r2SCAN+U predicts that MgCoPdO<sub>4</sub> in Imma, no. 74 has a gap slope with pressure of -2.8 meV/GPa, a calculated gap slope with log volume of 0.46 eV, a calculated least direct gap slope with log volume of 0.46 eV, a log moment slope with log volume of -0.06 and a hydrostatic bulk modulus of 160 GPa.
r2SCAN gives SrCdBiH in P4/nmm a gap slope with pressure of 9.3 meV/GPa, a calculated gap slope with log volume of -0.32 eV, a calculated least direct gap slope with log volume of -0.32 eV and a hydrostatic bulk modulus of 34.7 GPa.
r2SCAN gives RbNbTeO<sub>6</sub> in Imma, no. 74 a gap slope with pressure of 48.8 meV/GPa, a calculated gap slope with log volume of -6.05 eV, a calculated least direct gap slope with log volume of -6.15 eV and a hydrostatic bulk modulus of 124 GPa.
r2SCAN predicts that half-Heusler ScPdBi in F-43m has a gap slope with pressure of 2.7 meV/GPa, a calculated gap slope with log volume of -0.26 eV, a calculated least direct gap slope with log volume of -6.81 eV and a hydrostatic bulk modulus of 96.5 GPa.
r2SCAN predicts that Cs<sub>3</sub>(NH<sub>3</sub>)<sub>4</sub>F<sub>3</sub> in I-43d, no. 220 has a gap slope with pressure of 162 meV/GPa, a calculated gap slope with log volume of -3.88 eV, a calculated least direct gap slope with log volume of -3.88 eV and a hydrostatic bulk modulus of 24.0 GPa.
r2SCAN+rVV10 predicts that HoSI in Pmmn, no. 59 (remark: 4f levels left out) has a gap slope with pressure of -169 meV/GPa, a calculated gap slope with log volume of 2.62 eV, a calculated least direct gap slope with log volume of 2.62 eV and a hydrostatic bulk modulus of 15.5 GPa.
r2SCAN predicts that zinc(II) oxide in Pm-3n, no. 223 has a gap slope with pressure of 2.7 meV/GPa, a calculated gap slope with log volume of -0.33 eV, a calculated least direct gap slope with log volume of -0.33 eV and a hydrostatic bulk modulus of 120 GPa. Experiment gives ZnO (P63mc) a bulk modulus of 143 GPa. Experiment gives ZnO (wurtzite, P63mc) a pressure slope of the gap of 24.7 meV/GPa (6 K, A valence band).
r2SCAN gives MgCuP in F-43m, no. 216 a gap slope with pressure of -12.6 meV/GPa, a calculated gap slope with log volume of 1.09 eV, a calculated least direct gap slope with log volume of -4.58 eV and a hydrostatic bulk modulus of 86.7 GPa.
r2SCAN predicts that InCr<sub>5</sub>Se<sub>8</sub> in Cm, no. 8 has a gap slope with pressure of -79.2 meV/GPa, a calculated gap slope with log volume of 3.54 eV, a calculated least direct gap slope with log volume of 1.03 eV, a log moment slope with log volume of 0.39 and a hydrostatic bulk modulus of 44.7 GPa.
r2SCAN predicts that Li6Nb2O7 in P-1 has a gap slope with pressure of -28.2 meV/GPa, a calculated gap slope with log volume of 2.76 eV, a calculated least direct gap slope with log volume of 1.94 eV and a hydrostatic bulk modulus of 98.0 GPa.
r2SCAN predicts that SrTi<sub>2</sub>O<sub>5</sub> in C2, no. 5 has a gap slope with pressure of -13.7 meV/GPa, a calculated gap slope with log volume of 1.82 eV, a calculated least direct gap slope with log volume of 1.92 eV and a hydrostatic bulk modulus of 133 GPa.
r2SCAN+rVV10 gives AuInSnSe<sub>3</sub> in Cmcm, no. 63 a gap slope with pressure of -151 meV/GPa, a calculated gap slope with log volume of 6.28 eV, a calculated least direct gap slope with log volume of 4.44 eV and a hydrostatic bulk modulus of 41.7 GPa.
r2SCAN+U predicts that magnesium cobaltite in Fd-3m, no. 227 has a gap slope with pressure of 6.8 meV/GPa, a calculated gap slope with log volume of -1.47 eV, a calculated least direct gap slope with log volume of -1.29 eV and a hydrostatic bulk modulus of 215 GPa.
r2SCAN+U+rVV10 predicts that MnPO3F·2H2O in P-1 has a gap slope with pressure of -14.3 meV/GPa, a calculated gap slope with log volume of 0.58 eV, a calculated least direct gap slope with log volume of 0.64 eV, a log moment slope with log volume of 0.01 and a hydrostatic bulk modulus of 40.7 GPa.
r2SCAN+rVV10 predicts that Ba4SiP4 in P-43n has a gap slope with pressure of -17.6 meV/GPa, a calculated gap slope with log volume of 0.80 eV, a calculated least direct gap slope with log volume of 0.80 eV and a hydrostatic bulk modulus of 45.4 GPa.
r2SCAN+rVV10 gives Rb2Se2 in P-62m a gap slope with pressure of -38.8 meV/GPa, a calculated gap slope with log volume of 0.63 eV, a calculated least direct gap slope with log volume of -0.46 eV and a hydrostatic bulk modulus of 16.3 GPa.
r2SCAN+rVV10 predicts that alpha-manganese(II) telluride in P6<sub>3</sub>/mmc, no. 194 has a gap slope with pressure of -78.0 meV/GPa, a calculated gap slope with log volume of 4.40 eV, a calculated least direct gap slope with log volume of 2.56 eV, a log moment slope with log volume of 0.26 and a hydrostatic bulk modulus of 56.5 GPa. In experiments on it, the bulk modulus is 54 GPa.
r2SCAN gives Gd<sub>2</sub>OSeF<sub>2</sub> in P6<sub>3</sub>/m, no. 176 a gap slope with pressure of 37.3 meV/GPa, a calculated gap slope with log volume of -3.46 eV, a calculated least direct gap slope with log volume of -3.46 eV, a log moment slope with log volume of 0.01 and a hydrostatic bulk modulus of 92.6 GPa.
r2SCAN+rVV10 gives Sr<sub>2</sub>VS<sub>4</sub> in P2<sub>1</sub>/m, no. 11 a gap slope with pressure of -32.0 meV/GPa, a calculated gap slope with log volume of 1.17 eV, a calculated least direct gap slope with log volume of 0.43 eV, a log moment slope with log volume of 0.39 and a hydrostatic bulk modulus of 36.5 GPa.
r2SCAN predicts that SrCaCuO<sub>3</sub> in C2/m, no. 12 has a gap slope with pressure of 0.5 meV/GPa, a calculated gap slope with log volume of -0.05 eV, a calculated least direct gap slope with log volume of -0.14 eV, a log moment slope with log volume of 0.15 and a hydrostatic bulk modulus of 113 GPa.
r2SCAN+U predicts that SrCaNi(PO<sub>4</sub>)<sub>2</sub> in P-1, no. 2 has a gap slope with pressure of 12.3 meV/GPa, a calculated gap slope with log volume of -1.04 eV, a calculated least direct gap slope with log volume of -1.03 eV, a log moment slope with log volume of -0.01 and a hydrostatic bulk modulus of 84.5 GPa.
r2SCAN predicts that BaCuBS<sub>3</sub> in C2/m, no. 12 has a gap slope with pressure of -67.0 meV/GPa, a calculated gap slope with log volume of 2.08 eV, a calculated least direct gap slope with log volume of 1.36 eV and a hydrostatic bulk modulus of 31.0 GPa.
r2SCAN predicts that NbVIr<sub>2</sub>Ge<sub>2</sub> in Pm, no. 6 has a gap slope with pressure of -3.8 meV/GPa, a calculated gap slope with log volume of 0.77 eV, a calculated least direct gap slope with log volume of 0.67 eV and a hydrostatic bulk modulus of 204 GPa.
r2SCAN+rVV10 predicts that YVSe<sub>2</sub>S<sub>2</sub> in P-1, no. 2 has a gap slope with pressure of -119 meV/GPa, a calculated gap slope with log volume of 2.30 eV, a calculated least direct gap slope with log volume of 1.86 eV and a hydrostatic bulk modulus of 19.3 GPa.